DFT results

compound & symmetry & case & functional & cell volume per atom [Å³/atom] & experiment \\
\hline
calcium fluoride (CaF2) & Fm-3m & at 16 GPa & DFT (PBEsol) & 11.6 & CaF2 (Fm-3m) at ambient pressure: volume 13.58 Å³/atom (diffraction) \\
Zr-Pd compound ZrPd2 & I4/mmm & - & PET-OMAD-S (machine-learned potential) & 16.7 & - \\
Pt-Cu compound Pt2Cu & P-3m1 & - & DFT-LDA & 13.6 & - \\
zinc blende boron phosphide & - & -1% uniaxial strain along [111] & revPBE & 11.7 & unstrained BP (F-43m): volume 11.77 Å³/atom (diffraction) \\
AlB2-type hafnium diboride & P6/mmm & - & DFT (PBE) & 10.0 & volume 9.90 Å³/atom (diffraction) \\
wurtzite indium nitride & - & +2.4% uniaxial strain along [11-20] & DFT (PBEsol) & 15.5 & unstrained InN (P63mc): volume 15.39 Å³/atom (diffraction) \\
antifluorite sodium sulfide & - & +3% biaxial strain in the (110) plane & DFT (PBEsol) & 23.8 & unstrained Na2S (Fm-3m): volume 23.39 Å³/atom (diffraction) \\
MgCdSe2 (magnesium cadmium selenide) & P3m1 & - & DFT (PBEsol) & 27.2 & - \\
chalcopyrite silver aluminum telluride & - & - & DFT-LDA & 29.1 & volume 29.31 Å³/atom (diffraction) \\
delta-titanium hydride & Fm-3m & +2% biaxial strain in the (001) plane & PET-MAD-S 1.6 (machine-learned potential) & 7.3 & unstrained TiH2 (Fm-3m): volume 7.25 Å³/atom (diffraction) \\
zinc-blende ZnS & F-43m & at 3 GPa & AM05 & 18.6 & ZnS (F-43m) at ambient pressure: volume 20.51 Å³/atom (diffraction) \\
Mg2Ni3P (magnesium nickel phosphide) & R-3m & - & SevenNet-0 (machine-learned potential) & 12.9 & - \\